DFT results

compound, symmetry, case, functional, volume [Å³/atom], lab value
CdHgZn2S4, P3m1, -1% biaxial strain in the (0001) plane, Stillinger-Weber (force field), 22.0, -
nickel monosilicide, "Pmmn, orthorhombic", uniaxial [010] strain of +3.6%, DFT (LDA), 11.1, unstrained NiSi (Pnma): volume 12.10 Å³/atom (diffraction)
Cu3In2AlO6, C2/m, +4.5% uniaxial strain along [001], PBEsol+D3, 12.3, -
Sr₂TiRuO₆, "P4/mmm, tetragonal", P = 4 GPa, PET-OMat-S (machine-learned potential), 12.0, -
InGa₂As₃, "Imm2, orthorhombic", P = 2 GPa, GFN1-xTB (tight binding), 23.7, -
Pt₄SiGe₃, "Pm, monoclinic", biaxially strained by +1% in the (001) plane, DFT-PBEsol, 16.0, -
MoSi2-type TaNi₂, -, -, DFT-PBE, 13.3, volume 13.11 Å³/atom (diffraction)
HfMo₃N₄, "C2/m, monoclinic", uniaxial [100] strain of +2.4%, DFT-PBEsol, 10.4, -
LaPtSn, P-62m, -, PET-OMat-S (machine-learned potential), 24.2, LaPtSn (Pnma): volume 23.63 Å³/atom (diffraction)
InAlGa₃Sb₅, "Pm, monoclinic", -, CHGNet 0.3.0 (machine-learned potential), 31.2, -
RbNaSe, F-43m, -, DFT-PBEsol, 34.8, -
HfZrN₂, "P4/mmm, tetragonal", uniaxial [110] strain of -0.5%, SevenNet-l3i5 (machine-learned potential), 11.9, -